NbWC2 (niobium tungsten carbide) [Pmm2, orthorhombic], under uniaxial strain of +1% in the [100] direction by DFT (PBEsol) → average DOS within approximately ±0.4 eV of the Fermi level 0.525 states/eV per atom, ΔE vs. the undeformed cell 2.344 meV per atom, uniaxial stress (tension positive) 7.507 GPa
In-Sn-Bi compound InSnBi [Fddd, orthorhombic] by DFT (PBEsol) → formation energy from the elements 0.04 eV/atom
BaCaRuAlO6 [F-43m, cubic] by HSE06 hybrid DFT (remark: not the ground state) → net spin moment 0.30 μB/atom
Mg-Nb-Cu compound MgNbCu4 [F-43m, cubic] by RPA@r2SCAN → formation energy from the elements 0.09 eV/atom
HfCoGe (hafnium cobalt germanide) [Pnma, orthorhombic], +1.5% isotropic strain within the (010) plane by DFT (PBEsol) → calculated energy gap 0.00 eV
Ba4AsTe2I [I4/mmm, tetragonal], in the Ba4SbTe2I lattice by r2SCAN meta-GGA → calculated minimum direct energy gap 1.207 eV
Zn2InSb2 (zinc indium antimonide) [P-3m1, trigonal] by DFT-LDA → average DOS within approximately ±0.2 eV of the Fermi level 0.335 states/eV per atom
TaW4ZrN6 (tantalum tungsten zirconium nitride) [P-6m2, hexagonal] by WC → average DOS within approximately ±0.4 eV of the Fermi level 0.410 states/eV per atom
Cs4BiAsO5 [Cm] by v2-sregTM → conduction-band effective mass 1.28 m_0
C10H8BrAs3O2 [P21/m, monoclinic] by DFT-LDA → calculated minimum direct energy gap 1.606 eV
RbCrI3 (rubidium chromium iodide) [C2/m, monoclinic], (001)-layered antiferromagnetic order by HSE06 hybrid DFT → maximum local spin moment 3.698 μ_B
ordered PbS0.5Se0.5, two-dimensional (2D) nanosheet, in-plane strain: +0.8%, biaxial by r2SCAN meta-GGA (remark: doubtful) → hole effective mass mh* harmonically averaged over directions 0.249 m_0
GeCl3 [R-3, rhombohedral] by HSE06+D3 → lattice parameter a 6.480 Å, lattice constant c 21.78 Å, mass per unit volume 2.251 g/cc, average nearest-neighbor distance ⟨dNN⟩ 2.122 Å, shortest Ge–neighbor distance in the first coordination shell 2.122 Å, maximum first-shell Ge–neighbour separation r_max 2.122 Å
antifluorite Mg2Ge by DFT (PBEsol) → Hill-averaged shear modulus GH 43.36 GPa, E_Hill 102.2 GPa, single-crystal elastic constant C11 112.3 GPa, single-crystal elastic constant C12 23.24 GPa, single-crystal elastic constant C44 42.58 GPa, Poisson's ratio (Voigt–Reuss–Hill average) 0.178; vs experiment: shear modulus 46.8 GPa (Voigt average from measured stiffnesses), C11 118 GPa (single crystal, 298 K, adiabatic), C12 23 GPa (single crystal, 298 K, adiabatic), C44 46.5 GPa (sound velocities)
Tl2SnF2Cl4 [C2/m], +2% biaxial strain in the (001) plane by vdW-DF-cx → calculated energy gap 2.85 eV
VW3Se5Te3 [P3m1] by optB88-vdW (remark: doubtful: it includes the strain energy of another functional's geometry) → formation energy from the elements -0.23 eV/atom
Cu-Al compound Cu2Al5 [I4/mmm, tetragonal], -1.5% isotropic strain within the (100) plane by SevenNet-0 (machine-learned potential) → ΔE vs. the undeformed cell 1.499 meV per atom, direction-averaged in-plane stress σip (positive for tension) -1.076 GPa
NiCN2 [P63/mmc, hexagonal], in the PbCN2 lattice by r2SCAN+rVV10 → maximum local spin moment 1.608 μ_B
Fe2Pt2PdNi2 [C2/m], +1% uniaxial strain along [001] by DFT (PBEsol) → maximum first-shell Pd–neighbour separation r_max 2.680 Å, mean transverse strain ε_trans -0.359 %
RaAs2O6 [P-31m, trigonal], under uniaxial strain of +1.6% in the [1-100] direction by SOGGA → ΔE vs. the undeformed cell 1.810 meV per atom, uniaxial stress (tension positive) 2.765 GPa
Ba-Sr-Ag-Bi compound BaSrAgBi [F-43m, cubic] by PET-OMAD-S (machine-learned potential) → Hill-averaged shear modulus GH 17.39 GPa, E_Hill 44.07 GPa, single-crystal elastic constant C11 58.87 GPa, single-crystal elastic constant C12 17.83 GPa, single-crystal elastic constant C44 15.57 GPa, Poisson's ratio (Voigt–Reuss–Hill average) 0.267
W2ReS4Te2 [P3m1, trigonal] by r2SCAN+D3(BJ) (remark: doubtful: it includes the strain energy of another functional's geometry) → formation energy from the elements -0.55 eV/atom
Pb2VO4 (lead vanadium oxide) [I4/mmm, tetragonal] by PET-OMat-S (machine-learned potential) (remark: without LO-TO splitting) → highest-frequency Γ mode without LO–TO splitting 536 cm^-1
Pb3MoO6 (lead molybdenum oxide) [C2/m, monoclinic], -1% isotropic strain within the (001) plane by HSE06 hybrid DFT → V/N 15.4 Å³ per atom
La3RhS2 (lanthanum rhodium sulfide) [I4/mmm, tetragonal] by HSE06 hybrid DFT → formation energy from the elements -1.82 eV/atom
BaZrTi2O7 (barium zirconium titanium oxide) [C2, monoclinic] by MACE-MPA-0+D3(BJ) (machine-learned potential) → lowest q = 0 optical phonon frequency ν_opt (minus sign if imaginary) 32.00 cm^-1
Rb4HfS4 (rubidium hafnium sulfide) [I-42m, tetragonal] by DFT (PBEsol) → formation energy from the elements -1.29 eV/atom
Nb-Au compound NbAu [Pnma, orthorhombic] by DFT (PBEsol) → average DOS within approximately ±0.4 eV of the Fermi level 0.819 states/eV per atom, Hill-averaged shear modulus GH 61.41 GPa, E_Hill 167.0 GPa, Poisson's ratio (Voigt–Reuss–Hill average) 0.360, longitudinal wave velocity of the polycrystalline aggregate 4.491 km/s, shear sound speed (polycrystalline) 2.102 km/s
ScInTeS5 [P1, triclinic] by MACE-MPA-0 (machine-learned potential) → formation energy from the elements -0.64 eV/atom
CsCl-type LaIn by r2SCAN+SOC → calculated energy gap 0.00 eV
Ga6NP3As2 [Pm, monoclinic] by DFT (PBEsol) → formation energy from the elements -0.29 eV/atom
SnGe4C [Cm], -0.5% uniaxial strain along [001] by r2SCAN meta-GGA → V/N 20.3 Å³ per atom